Q: What does PBEsol give for Li6OTe2 (P-3m1)?
A: The theoretical lowest direct bandgap is 1.534 eV.

Q: What does HSE06 give for Ca4Po3Te (Pm-3m) (+1.2% biaxial strain in the (001) plane)?
A: The theoretical lowest direct bandgap is 2.216 eV.

In experiments on Ga0.4Al0.6N (alloy, P63mc), the band gap is 5.0 eV (film, 10 K, band-edge photoluminescence peak).
Task: estimate the GW (G₀W₀@r²SCAN) result for rhombohedral ordered Ga0.4Al0.6N (R3m, rhombohedral) (ε_biax = -3.6% in the (0001) plane, all other strains zero).
Answer: theoretical lowest direct bandgap 4.922 eV

Task: estimate the HISS result for orthorhombic TeSe2 (Fdd2, orthorhombic).
Answer: theoretical lowest direct bandgap 1.321 eV

Experiment gives Ga0.75Al0.25As (alloy, F-43m) a band gap of 1.81 eV (film, 300 K, direct, reflectivity).
Task: estimate the r2SCAN result for monoclinic ordered Ga0.75Al0.25As (Cm, monoclinic).
Answer: theoretical lowest direct bandgap 0.758 eV

Task: estimate the HSE06 result for trigonal rubidium silver tin chloride RbAgSnCl6 (P312, trigonal).
Answer: theoretical lowest direct bandgap 3.451 eV

Task: estimate the HSE06 result for tetragonal InScB2N4 (I-42m, tetragonal).
Answer: theoretical lowest direct bandgap 3.513 eV

Q: What does HSE06+D3(BJ) give for rhombohedral Sc3AsSe3Te3 (R3m, rhombohedral)?
A: The theoretical lowest direct bandgap is 1.321 eV.

Q: What does HSE12s+SOC give for tetragonal Ba2TlSbO6 (I4/m, tetragonal) (P = 4 GPa)?
A: The theoretical lowest direct bandgap is 2.073 eV.

Experimentally, CuSbS2 (Pnma) has a smallest direct gap of 1.41 eV (orthorhombic chalcostibite, powder, UV-VIS-NIR diffuse reflectance).
Task: estimate the r²SCAN+rVV10 result for chalcostibite copper antimony disulphide.
Answer: theoretical lowest direct bandgap 1.042 eV

Task: estimate the HSE06 result for Cs2InCl5 (I4mm).
Answer: theoretical lowest direct bandgap 4.934 eV

Q: What does r2SCAN give for Pb4ZnS2Te3 (R3m)?
A: The theoretical lowest direct bandgap is 1.502 eV.